DFT results

In3Al2As2Sb3 (100) (Imm2), 8.9 Å thick layer / PBE+D3(BJ) / ionization energy: 4.73 eV
In3Ga2As3Sb2 (R3m) / DFT-PBEsol / lowest optical phonon at the zone centre (negative if imaginary): 24.87 cm⁻¹
gray As (R-3m), neutral As interstitial, 32-atom cell / DFT-PBE / largest shift of a host atom: 1.417 Å
Ga3AlP4 (Amm2), neutral P vacancy (next to 1 Al and 3 Ga), 32-atom cell / DFT-PBE (remark: doubtful: the moment doesn't fit the electron count, so bands are partly filled on this k-mesh) / net spin moment of the cell: 0.576 μB / largest spin moment on one atom: 0.046 μB
Sr2CuO2Br2 (I4/mmm), (100) surface, 4.0 Å film / DFT-PBE / mean distance to the nearest neighbour: 2.369 Å / distance between the film's outermost nuclei: 4.422 Å / shortest distance between two atoms: 1.928 Å
potassium hexachloromolybdate(IV) (Fm-3m), (111) surface plane, 16.8 Å thick layer / DFT-PBEsol (remark: doubtful) / net moment: 0.22 μB/atom
Cs2RbI3 (110) (I4/mmm), 7.5 Å thick layer / PBE+D3 (remark: doubtful: it includes the strain energy of another functional's geometry) / surface energy: 0.14 J/m2
Y7InO12 (Pm) / SevenNet-0 (machine-learned potential) (remark: doubtful: the cell and its end members may not have kept one structure) / energy of mixing from Y2O3 and In2O3 in the P21/m structure: 7.131 meV/atom
cristobalite silica (001) (P4_12_12), 10.3 Å thick layer / HSE06@PBE / ionization energy: 9.29 eV; vs experimental value: SiO2 (amorphous): ionisation energy 9.4 eV
Al3GaTe2Se2 (P3m1) / PBE+D3(BJ) / calculated band gap: 0.80 eV
AlB2P2As (P3m1), (11-20) surface, 8.7 Å film / HSE06@PBE / ionization energy: 5.56 eV
matlockite (PbFCl) (P4/nmm) / DFT-PBEsol / volume: 19.8 Å³/atom; vs experimental value: volume 20.40 Å³/atom (diffraction)
MgNi2Sn (110) (Fm-3m), 8.7 Å thick layer / MACE-MPA-0 (machine-learned potential) / surface energy: 1.00 J/m2
6H-zinc sulfide, neutral Zn interstitial (Zn_{i}), 36-atom cell, S-rich growth conditions / MACE-MPA-0 (machine-learned potential) / defect formation energy: 4.07 eV
Mo6C5 (110) (C2/m), 4.4 Å thick layer / DFT-PBE / density of states within about 0.2 eV of the Fermi level: 0.817 states/eV per atom
In2NP (11-20) (P3m1), 9.5 Å thick layer / WC / ionization energy: 5.04 eV
Cd8S5Se3 (P3m1), Br-for-S substitution (Br_{S}) (site 3 of 5), 1 in every 15 substituted / DFT (r2SCAN) / lattice constant a: 4.248 Å / lattice constant c: 27.74 Å / mean distance from the doped site to its 4 nearest neighbours: 2.894 Å / change in volume per atom: 1.724 %
cubic silver phosphate / TPSS (remark: doubtful: it includes the strain energy of another functional's geometry) / energy of formation: -1.01 eV/atom; vs experimental value: formation enthalpy -1005 kJ/mol (298 K)
Sn2GeGa5 (P3m1) / DFT (r2SCAN) / density of states within about 0.4 eV of the Fermi level: 0.411 states/eV per atom
InGa4As2P3 (P1) / GFN1-xTB (tight binding) / shear modulus (Hill average): 33.57 GPa / Young's modulus (Hill average): 86.30 GPa / highest zone-centre vibration of the computed cell: 341.8 cm⁻¹ / energy of mixing from InGa4As5 and InGa4P5 in the I-4 structure: -21.01 meV/atom / Poisson's ratio (Hill average): 0.285 / Vickers hardness (empirical estimate): 5.069 GPa
rock-salt sodium bromide (110) (Fm-3m), 8.4 Å thick layer / hybrid DFT (HSE06) / calculated band gap: 4.88 eV; vs experimental value: bulk NaBr (Fm-3m): band gap 7.1 eV
C11b Cr2Al (I4/mmm), Sn substituting for Al, 1 in 9 / DFT-PBE / substitution energy: 1.12 eV
NiSi2 (Fm-3m), Mn substituting for Ni, 1 in 8 / DFT-PBE / substitution energy: -0.24 eV
WMoS4 (Pm), 2D sheet, 2 layers thick / PBE+D3(BJ) / cleavage energy: 0.56 J/m2
GeSb2SeTe3 (Cm) / rev-vdW-DF2 / lattice constant a: 27.24 Å / lattice constant b: 4.221 Å / lattice constant c: 7.303 Å / density: 6.176 g/cm³ / mean distance to the nearest neighbour: 2.923 Å / β of the conventional cell: 95.03 °
SrFePdGe2 (100) (I-4m2), 4.2 Å thick layer / DFT-PBEsol / surface energy: 1.21 J/m2
lithium tantalate (Cmcm) / PET-OMat-S+D3(BJ) (machine-learned potential) / volume: 13.9 Å³/atom; vs experimental value: LiTaO3 (R3c): volume 10.57 Å³/atom (293 K, diffraction)
Al2PAs (11-20) (R3m), 7.9 Å thick layer / hybrid DFT (HSE06) / calculated band gap: 1.91 eV
ZrTiN2 (R-3m), W-for-Ti substitution (W_{Ti}), 1 in every 7 substituted / DFT-PBEsol / density of states within about 0.4 eV of the Fermi level: 0.399 states/eV per atom
Hf2ZrSe6 (P-31m), 2D sheet, 4 layers thick / DFT (LDA) / electron affinity: 5.44 eV
AgCuAs2Te2 (100) (Pmn2_1), 4.4 Å thick layer / DFT-PBE / mean distance to the nearest neighbour: 2.491 Å / distance between the film's outermost nuclei: 2.978 Å / shortest distance between two atoms: 2.358 Å
LaTh3Zn2 (110) (Fmm2), 9.7 Å thick layer / DFT (r2SCAN) / surface energy: 1.12 J/m2